Formula, Symmetry, System, Method, Remark, Result, experiment
CuAgCoMo, F-43m, -, DFT (PBEsol), -, volume 13 Å³ per atom, -
cubic InSc3, -, -, DFT (PBEsol), -, volume 22 Å³ per atom, InSc3 (P63/mmc): volume = 23.13 Å³/atom (diffraction)
rock-salt NbC, -, under biaxial strain of +3% in the (001) plane, DFT (PBEsol), -, density 7.527 g/cm³; mean distance to the nearest neighbour 2.204 Å; shortest distance from Nb to its first shell of neighbours 2.204 Å; longest distance from Nb to its first shell of neighbours 2.292 Å; strain normal to the (001) plane -0.947 %, "unstrained NbC (fcc, Fm-3m): density = 7.8 g/cm³ (pyrolytic deposit)"
CaC2-type BaO2, -, under biaxial strain of +2.4% in the (001) plane, DFT (r2SCAN), without LO-TO splitting, top optical phonon 916 cm⁻¹, "unstrained BaO2 (I4/mmm): highest zone-centre phonon = 843 cm⁻¹ (powder, Raman)"
AlBaSiH, P3m1, -, DFT (PBE), -, volume 21 Å³ per atom, -
hcp Cd, P63/mmc, -, RPBE+D3, -, calculated band gap 0.0 eV, "band gap = 0 eV (a metal, no gap)"
NiAs-type NiTe, P63/mmc, -, WC+SOC, -, mean Fermi velocity 4.953 10⁵ m/s, -
Pt2Si, I4/mmm, at 3 GPa, RPBE, -, density of states within about 0.2 eV of the Fermi level 0.254 states/eV per atom; mean Fermi velocity 10.40 10⁵ m/s, -
cristobalite-type BAsO4, I-4, -, PET-OMAD-S (machine-learned potential), -, elastic constant C44 52.27 GPa; Poisson's ratio (Hill average) 0.181; longitudinal speed of sound in a polycrystal 5.628 km/s; transverse speed of sound in a polycrystal 3.513 km/s; elastic Debye temperature 508.6 K, -
cubic Li3Sb, -, -, DFT (PBEsol), -, lowest optical phonon at the zone centre (negative if imaginary) 179.6 cm⁻¹; mean electronic relative permittivity 10.04; long-wavelength refractive index (mean over directions) 3.169; birefringence (extraordinary less ordinary index) 0.000, -
TaTi3C4, Pm-3m, -, PET-OMAD-S (machine-learned potential), -, shear modulus (Hill average) 173.3 GPa; Young's modulus (Hill average) 425.1 GPa; highest zone-centre vibration of the computed cell 663.9 cm⁻¹; energy of mixing from TaC and TiC in the Fm-3m structure -64.21 meV/atom; Poisson's ratio (Hill average) 0.227; longitudinal speed of sound in a polycrystal 8.025 km/s, -
antifluorite Na2Se, -, under biaxial strain of +2% in the (001) plane, r2SCAN+D3(BJ), -, "energy relative to the unstrained cell 3.099 meV/atom; mean in-plane stress, positive in tension 1.074 GPa", -
rock-salt KBr, Fm-3m, -, HSE06@PBE, -, calculated band gap 5.6 eV, band gap = 7.4 eV
Ag3Fe, Pm-3m, -, AM05, not the ground state, calculated band gap 0.0 eV, -
HfTa3C4, P4/mmm, same cell size and shape as Ta3TiC4, DFT (PBEsol), -, calculated band gap 0.0 eV, -
GaLi, Fd-3m, -, DFT (PBEsol), doubtful, density of states within about 0.4 eV of the Fermi level 0.134 states/eV per atom, -